Computed values

formula; space group; system; experimental value; functional; remark; result
chromic fluoride; #167; Zn-for-Cr substitution, 12.5% Zn-doped; -; DFT (PBEsol); -; "total magnetization of the cell 20 μ_B; max. atomic spin moment ms 2.791 μ_B"
HfTi2N3(110) surface; #139; slab thickness = 4.3 Å; -; DFT (PBEsol); -; average DOS within approximately ±0.2 eV of the Fermi level 0.476 states/eV per atom
NiAs-type SnCu(10-10) surface; -; slab thickness = 10.7 Å; -; DFT-LDA; -; E_vac − EF 4.46 eV
YLuTa2O8; P2; neutral Li interstitial, 24-atom cell, from the pure elements; -; MACE-MPA-0+D3(BJ) (machine-learned potential); -; formation energy 0.01 eV
Ta2NbC3; P-6m2; neutral Nb vacancy, 36-atom cell; -; r2SCAN meta-GGA; -; "average outward breathing displacement of the defect's nearest neighbours 0.062 Å; largest host-atom relaxation distance 0.109 Å"
PbSnO2; #99; two-dimensional structure, 2 layers thick; -; DFT-LDA; doubtful; electron affinity (EA) 4.45 eV
Nb2CO; #187; -; -; DFT (PBE); -; average DOS within approximately ±0.4 eV of the Fermi level 0.145 states/eV per atom
In4Se3S; #12; -; -; PET-OMAD-S+D3(BJ) (machine-learned potential); -; "G_VRH 17.24 GPa; aggregate Young's modulus Y (VRH) 44.45 GPa; VRH Poisson's ratio 0.289"
L11 CuNi(11-20) surface; #166; slab thickness = 5.0 Å; -; r2SCAN meta-GGA; -; E_vac − EF 4.53 eV
SrCaIr3O8; #160; Cl-for-O substitution (site 3 of 4), sublattice concentration 1/16; -; r2SCAN meta-GGA; doubtful: it includes the strain energy of another functional's geometry; substitutional energy 1.76 eV
211 MAX phase Nb2AlC; -; In-for-Al substitution, sublattice concentration 1/8; -; DFT (PBEsol); -; substitutional energy 0.44 eV
IrO2; P42/mnm; -; -; r2SCAN meta-GGA; -; average DOS within approximately ±0.2 eV of the Fermi level 0.473 states/eV per atom
Ta2AsP; Imm2; (100) surface, 6.8 Å film; -; DFT (PBE); -; calculated bandgap energy 0.00 eV
Ni3Fe(100) surface; #139; slab thickness = 5.2 Å; -; DFT (PBEsol); -; "average nearest-neighbor distance ⟨dNN⟩ 2.423 Å; slab thickness between the outermost nuclei 3.470 Å; shortest nearest-neighbor distance 2.418 Å"
CoRuPt2Ni4Si8; #8; -; -; DFT-LDA; doubtful: it includes the strain energy of another functional's geometry; ΔHf -0.62 eV per atom
SnGe2SeTe2; P3m1; (11-20) surface, 6.4 Å film; -; DFT (PBE); doubtful: the cell's symmetry or starting geometry may have kept it from a lower structure; "slab thickness between the outermost nuclei 4.210 Å; shortest nearest-neighbor distance 2.564 Å"
GeC3Si6; #8; -; -; SevenNet-0 (machine-learned potential); -; ΔHf 0.30 eV per atom
CsKF2; P4/mmm; (110) surface, 8.6 Å film; -; HSE06@PBE; -; electron affinity (EA) 0.67 eV
TiNbGe2(010) surface; #65; slab thickness = 4.7 Å; -; MACE-MPA-0 (machine-learned potential); -; surface energy 0.99 J/m2
TiTaNbC3; #156; neutral Ti antisite on the Nb site, 24-atom host supercell; -; DFT (PBEsol); -; "average outward breathing displacement of the defect's nearest neighbours -0.021 Å; largest host-atom relaxation distance 0.023 Å"
Zn3SSeTe; P3m1; (11-20) surface, 6.1 Å film; -; PET-OMAD-S+D3(BJ) (machine-learned potential); -; surface energy 0.62 J/m2
HfSSe; #164; two-dimensional structure, 4 layers thick; -; PBE+D3(BJ); -; "average nearest-neighbor distance ⟨dNN⟩ 2.584 Å; distance between the outermost atomic planes 20.79 Å; mean interlayer spacing ⟨d⟩ 5.889 Å"
NaLiH2; #123; -; -; PET-MAD-S 1.6+D3(BJ) (machine-learned potential); -; "highest zone-center phonon frequency of the computed cell 1046 1/cm; E_mix (ref. NaH and LiH, both Fm-3m) 67.25 meV/atom"
HfZrB4; Immm; -; -; DFT (PBE); -; mean atomic volume 10.1 Å³ per atom
Ni2GeSi; P21/m; (010) surface, 8.5 Å film; -; DFT (PBEsol); -; E_vac − EF 4.80 eV
HfPtSi; F-43m; (110) surface, 10.8 Å film; -; PW91; -; electron affinity (EA) 3.65 eV
SiGe; C2/c; -; -; DFT (PBE); -; calculated lowest direct band-gap energy E_dir 0.685 eV
rock-salt indium mononitride; #225; -; InN (P63mc): volume = 15.39 Å³/atom (diffraction); DFT (PBEsol); -; mean atomic volume 12.6 Å³ per atom
GeSi7; #115; B-for-Si substitution (site 4 of 4), doped at 1 in 28, biaxially strained by -3% in the (001) plane; -; DFT (PBEsol); -; substitutional energy 0.40 eV
ZrTi2N3; #164; -; -; DFT (PBEsol); -; "a-axis lattice constant 3.061 Å; lattice parameter c 7.488 Å"
WC-type tantalum(IV) carbide(11-20) surface; -; slab thickness = 9.1 Å; -; DFT (PBE); -; calculated bandgap energy 0.00 eV
TiVO4(100) surface; #113; slab thickness = 6.8 Å; -; r2SCAN meta-GGA; -; E_vac − EF 5.51 eV